Simulation summary

GaMg$_{3}$N$_{3}$ (space group P2/m) by r2SCAN meta-GGA → volume 12 Å³ per atom
LiTi(HF2)F4 (space group P-1) by HSEsol → calculated band gap 4.3 eV
thallium antimony disulfide (space group R$\bar{3}$m) by r²SCAN+rVV10 → volume 25 Å³ per atom [experiment: TlSbS2 (P-1): volume 26.66 Å³/atom (diffraction)]
Sn$_{3}$CrP$_{4}$ (space group P$\bar{3}$) by r²SCAN+rVV10 → density 4.80 g/cm³, energy above competing phases 84 meV/atom, cohesive energy 3.66 eV/atom, states at Fermi level 0.23 per eV per atom
GdCoAl2 (space group Cmcm) by r2SCAN meta-GGA → bulk modulus 88 GPa
mercury(II) sulfide (space group C2/c) by r²SCAN+rVV10 → formation energy -0.2 eV per atom [experiment: HgS (red, P3121): formation enthalpy -0.3018 eV/atom (298 K)]
CsSi (space group I41/acd), (112) surface by r2SCAN meta-GGA → surface energy 0.2 J/m²
SbI$_{5}$Cl$_{4}$ (space group P1) by G0W0 with spin-orbit coupling → calculated band gap 2.2 eV
MgZr(BO$_{3}$)$_{2}$ (space group No. 149) by r2SCAN meta-GGA → net magnetic moment 0.0 μB per atom
FeHg$_{2}$AgTe$_{4}$ (space group I$\bar{4}$2m) by r²SCAN+rVV10 → shear modulus 12 GPa, Young's modulus 33 GPa
Co$_{4}$CaO$_{8}$ (space group F$\bar{4}$3m), spin polarization neglected by r2SCAN meta-GGA → volume 11 Å³ per atom
monocalcium silicate (space group Imma) by r2SCAN meta-GGA → net magnetic moment 0.0 μB per atom
Ga$_{2}$Ni$_{3}$As (space group P$\bar{6}$m2), (11$\bar{2}$1) surface plane, spin polarization neglected by r2SCAN meta-GGA → surface energy 1.4 J/m²
V2NiCu (space group I4/mmm) by r2SCAN meta-GGA → net magnetic moment 0.0 μB per atom
TiBN$_{2}$ (space group Amm2) by r2SCAN meta-GGA → volume 10 Å³ per atom
Ag$_{5}$H$_{2}$F$_{12}$ (space group C2/m) by HSE06, on the structure from r²SCAN, of the electrons alone, at long wavelengths → refractive index 1.743, birefringence 0.551
TaRuAgO$_{5}$ (space group Pca2$_{1}$) by r2SCAN meta-GGA → density 8.01 g/cm³, energy above competing phases 85 meV/atom, cohesive energy 5.67 eV/atom
Mn$_{3}$Y$_{2}$Ge (space group R$\bar{3}$m), (10$\bar{1}$1) surface plane by r2SCAN meta-GGA → surface energy 1.5 J/m²
NiSc$_{2}$Ca (space group Pmc2$_{1}$) by r2SCAN meta-GGA → largest atomic moment 0.08 μB, magnetisation 0.03 T, size of the spin polarisation at Fermi level 5 %
SbBr$_{2}$Cl$_{9}$ (space group P$\bar{1}$) by r²SCAN+rVV10 → density 2.91 g/cm³, energy above competing phases 23 meV/atom, cohesive energy 1.97 eV/atom
AlNi$_{4}$PSe$_{4}$ (space group P6$_{3}$mc) by r²SCAN+rVV10 → density 5.84 g/cm³, energy above competing phases 29 meV/atom, cohesive energy 4.32 eV/atom
MgCo2Be8Si (space group R3m) by r2SCAN meta-GGA → volume 9 Å³ per atom
NbBiO$_{5}$ (space group P3$_{1}$) by r²SCAN+rVV10 → calculated least direct gap 2.28 eV
AlGa$_{2}$B$_{3}$ (space group P$\bar{1}$) by r2SCAN meta-GGA → density 4.62 g/cm³, energy above competing phases 104 meV/atom, cohesive energy 4.57 eV/atom, states at Fermi level 0.16 per eV per atom